Simulation summary

Q: What does MACE-MPA-0+D3(BJ) (machine-learned potential) give for a sheet of Bi3SbTe6 [Pm] (1 layer)?
A: The cleaving energy is 0.49 J m-2.

Task: estimate the r2SCAN meta-GGA result for beta-SrSi2 [I41/amd].
Answer: density of states within about 0.2 eV of the Fermi energy 0.284 states/eV per atom

Q: What does DFT-LDA give for a (111) slab of Au3 Cr1 [Pm-3m] (t_film = 9.3 Å)?
A: The spin polarization around the Fermi energy is 43.26 % and the maximum spin magnetic moment on a single atom is 3.705 μB.

Task: estimate the PET-MAD-S 1.6 (machine-learned potential) result for the (11-20) surface of MoN [P63/mmc] (4.2 Å film).
Answer: surface energy γ 2.63 J m-2

Task: estimate the PBE+D3(BJ) result for a Pb_In center (site 1 of 2) in Ga2 In2 S1 Se3 [P3m1] (12.5% Pb doping) (remark: doubtful: the moment doesn't fit the electron count, so bands are partly filled on this k-mesh).
Answer: net spin magnetic moment per cell 0.710 μB and maximum spin magnetic moment on a single atom 0.108 μB

Task: estimate the PW91 result for Hf1 La2 O7 Ti1 [Imma] (remark: doubtful).
Answer: directionally averaged hole effective mass (harmonic mean) 0.740 m_0

Q: What does DFT (PBEsol) give for the (001) surface of Co2Cu [P2/m] (12.1 Å film)?
A: The work function Φ is 5.06 eV.

Task: estimate the DFT (PBEsol) result for a (010) slab of Li1 Sb1 Sr1 [Pnma] (t_film = 9.5 Å) (remark: doubtful: it includes the strain energy of another functional's geometry).
Answer: surface energy γ 0.74 J m-2

Task: estimate the DFT-LDA result for NiCu [P-6m2].
Answer: mean Fermi velocity ⟨vF⟩ 3.495 10⁵ m/s

Q: What does PBE+D4 give for a (11-20) slab of Al5 As3 P2 [R3m] (t_film = 6.0 Å) (remark: doubtful: it includes the strain energy of another functional's geometry)?
A: The surface energy γ is 1.07 J m-2.

Q: What does rigid-ion Morse (force field) give for a (110) slab of rock-salt NiO (t_film = 4.3 Å)?
A: The surface energy γ is 2.10 J m-2.

Task: estimate the PBE+D3(BJ) result for a neutral Te interstitial in InGa3Te4 [P3m1] (32-atom cell).
Answer: maximum atomic displacement in the host lattice 1.335 Å

Q: What does mBJ give for a Zn_Al center in Al2 Ga3 N5 [I-4m2] (25% Zn doping)?
A: The net spin magnetic moment per cell is 1 μB and the maximum spin magnetic moment on a single atom is 0.180 μB.

Task: estimate the optB86b-vdW result for Al1 Fe1 [Pm-3m].
Answer: density of states within about 0.2 eV of the Fermi energy 1.128 states/eV per atom, mean Fermi velocity ⟨vF⟩ 3.055 10⁵ m/s, spin polarization around the Fermi energy -73.72 % and maximum spin magnetic moment on a single atom 0.739 μB
When it is measured, the ordered moment is 0 μB (for Fe).

Q: What does revPBE+D3(BJ) give for Ba4 Ge3 In2 Mg2 Si1 [Fmm2] (remark: doubtful: it includes the strain energy of another functional's geometry)?
A: The E_form is -0.42 eV/atom.

Q: What does r2SCAN meta-GGA give for a neutral Pd vacancy in K2PdCl4 [P4/mmm] (under +0.75% of biaxial strain in the (001) plane, 28-atom cell, from the pure elements) (remark: doubtful: it includes the strain energy of another functional's geometry)?
A: The formation enthalpy is 3.97 eV.

Q: What does MACE-MPA-0 (machine-learned potential) give for Nb1 Si4 Ti1 [F222]?
A: The V/N is 14.5 Å³ per atom.

Q: What does PBE+D3(BJ) give for Hf4 Se5 Te3 [Cm]?
A: The unit cell dimension a is 26.11 Å, the b-axis length is 3.758 Å, the lattice parameter c is 6.528 Å and the β (conventional cell) is 104.4 deg.

Task: estimate the DFT-LDA result for Te substituting for Se (site 4 of 4) in InGa3Se4 [P3m1] (1 in 16) (remark: doubtful: it includes the strain energy of another functional's geometry).
Answer: substitution energy 0.53 eV

Q: What does HSEsol give for a V_Se (q = 0) center in a sheet of S1 Se1 Zr1 (36 atoms/cell)?
A: The electron affinity χ is 4.92 eV.

Task: estimate the DFT (PBEsol) result for a two-dimensional crystal of Al1 Ga1 In1 S1 Se2 (remark: doubtful).
Answer: ionization energy 5.90 eV

Task: estimate the DFT-LDA result for an In_Ga center in Al2 Ga1 N3 [Cmc21] (site fraction 1/4) (remark: doubtful: it includes the strain energy of another functional's geometry).
Answer: substitution energy 1.58 eV

Task: estimate the DFT (PBEsol) result for AlVC2 [R3m].
Answer: directionally averaged hole effective mass (harmonic mean) 1.325 m_0, G_Hill 63.61 GPa, Hill-averaged Young's modulus 170.0 GPa, elastic stiffness constant C11 284.7 GPa and elastic stiffness constant C12 142.9 GPa

Q: What does PBE0 give for Ge1 Si1 [P1]?
A: The calculated widest gap in the density of states around EF is 1.917 eV and the calculated highest occupied to lowest unoccupied eigenvalue gap is 1.917 eV.
Experimentally, Si0.5Ge0.5 (alloy, amorphous) has an optical gap of 1.43 eV (film, hydrogenated a-Si,Ge:H, about 50 at.% Ge, magnetron sputtered, Tauc plot).